First-principles data

Formula & Space group & Case & Method & Remark & Result & experimental value \\
\hline
CaY₂Ge₄O₁₂ & #125 & (211) slab & DFT (r2SCAN) & perhaps lowered by a distortion & γ_surf 1.3 J m-2 & - \\
ScInS₃ (scandium indium sulfide) & #36 & - & HSE06+D3 & - & V/N 22 Å^3/atom & - \\
Mg-Ni-Cu compound Mg₄NiCu & #180 & compare: mixture & RPBE against the same mixture relaxed again & - & RPBE energy relative to the mixture of competing phases -2 meV atom⁻¹ & - \\
Ag₂MgSnS₄ (silver magnesium tin sulfide) & #121 & (001) slab & DFT (r2SCAN) & - & γ_surf 0.3 J m-2 & - \\
Ca-Ti-Bi compound CaTi₃Bi₄ & #164 & - & DFT (r2SCAN) & - & formation energy -0.3 eV atom⁻¹ & - \\
Pd₇₂Si₂₃As & #1 & - & DFT (r2SCAN) & - & formation energy -0.6 eV atom⁻¹ & - \\
Ca-Ni-Zn compound CaNi₃Zn₂ & #191 & - & DFT (r2SCAN) & - & bulk modulus 114 GPa & - \\
magnesium germanium arsenide & #122 & carriers: electrons & a thermal average over PBEsol's bands (fitted to HSE06's) & - & electron conductivity effective mass (HSE06) 0.116 m₀ & - \\
Ga₂AlAsSe₃ & #1 & start: r²SCAN & GW (G₀W₀@r2SCAN) & - & computed energy band gap 2.4 eV & - \\
Ba-Au-Zn compound Ba₂AuZn₃ & #69 & neutral vacancy on the zinc sublattice & DFT (r2SCAN) & - & vacancy-induced Δμ_tot 0.00 μB & - \\
La₄Si₂I & #166 & - & r2SCAN+rVV10 & - & bulk modulus 36 GPa & - \\
stannite-type Cu₂HgGeTe₄ & - & - & r2SCAN+rVV10 & - & particle elongation (Gibbs–Wulff construction) 1; Wulff shape flatness 1.09; fraction of the Wulff shape covered by the predominant {hkl} family 24 %; weighted surface energy of the Wulff shape 0.487 J m-2; formation energy E_f of 5 nm NPs -0.017 eV atom⁻¹; particle sphericity from the Wulff construction 0.97 & - \\
Sc5O2 & C2/m & - & DFT (LDA) & - & net magnetic moment μ 0.0 μB/atom & - \\
K3V3O8 & P-3m1 & (0001) surface & r2SCAN+U+rVV10 & may be polar & γ_surf 0.7 J m-2 & - \\
KNaGdTaO₅ & #129 & - & DFT (r2SCAN) & - & mass density 6.05 g/cm³; energy relative to competing phases -12 meV atom⁻¹; atomization energy per atom 6.09 eV atom⁻¹ & - \\
Ti-Ta-In compound Ti₂Ta₂In & #166 & (11-20) slab & DFT (r2SCAN) & - & γ_surf 2.0 J m-2 & - \\
Ge₃AsP₂ & #12 & - & r2SCAN+rVV10 & - & exfoliation energy normalised by in-plane area 18.5 meV/Å²; E_exf (no vdW term) 3.71 meV/Å² & - \\
Ta-W compound Ta₄W₃ & #139 & - & DFT (r2SCAN) & - & V/N 17 Å^3/atom & - \\
Y₃Ni₂Ge₃ (yttrium nickel germanide) & #63 & interstitial helium & DFT (r2SCAN) & in a cell of 32 atoms & interstitial helium binding energy -1.29 eV; partial atomic volume of a single added He atom 2.7 Å3 & - \\
In₅As₃S₃ & #8 & (33-1) slab & DFT (r2SCAN) & - & γ_surf 0.5 J m-2 & - \\
M'-lutetium tantalate & #13 & - & r2SCAN+U & - & V/N 12 Å^3/atom & volume = 11.92 Å³/atom (diffraction) \\
AlRu₂O₆ (aluminum ruthenium oxide) & #150 & neutral vacancy on the oxygen sublattice, O-rich conditions & DFT (r2SCAN) & - & energy of formation 3.8 eV & - \\
Ag₂GeTe₂S & #36 & - & HSE06+D3 & - & net magnetic moment μ 0.0 μB/atom & - \\
y-yttrium disilicate & - & - & hybrid DFT (HSE06) & - & computed smallest direct band-gap energy Eg,dir 7.18 eV & - \\